Calculated properties

WC gives CdZnAl4O8 (space group F-43m) a heat of formation of -2.6 eV per atom.

DFT (r2SCAN) predicts that 3R-CuRhO2 (under uniaxial strain of -0.8% in the [1-100] direction) has a cell volume per atom of 12 Å³/atom. As measured, unstrained CuRhO2 (R-3m) has a volume of 11.71 Å³/atom (diffraction).

hybrid DFT (HSE06) predicts that a two-dimensional crystal of BaSn3O4 (in the unit cell of PbSn3O4) has a calculated E_g (direct) of 2.329 eV.

PET-MAD-S 1.6 (machine-learned potential) gives 4H-gold (space group P63/mmc) (under uniaxial strain of -0.75% in the [0001] direction) a cell volume per atom of 18 Å³/atom. Measurements on unstrained Au (Fm-3m) find a volume of 16.96 Å³/atom (diffraction).

DFT-PBE gives chalcopyrite CGSe (space group I-42d) (+3% (001) biaxial strain, out-of-plane dimension fixed) a strain-induced change in total energy of 15.53 meV per atom and a half-trace of the in-plane stress tensor (compression negative) of 3.458 GPa.

DFT-PBEsol predicts that MnSnTa2O8 (space group C2/m) (spins alternating (110) planes) has a magnetic moment of 0.0 μ_B/atom.

DFT-PBE predicts that K2Br3 (space group R-3c) (at 2 GPa) (remark: doubtful) has an electronic DOS in a window of about ±0.2 eV centered on the Fermi energy of 0.820 states/eV per atom.

DFT (r2SCAN) predicts that LiVCl4 (space group I41md) (remark: doubtful: it includes the strain energy of another functional's geometry) has a heat of formation of -1.7 eV per atom.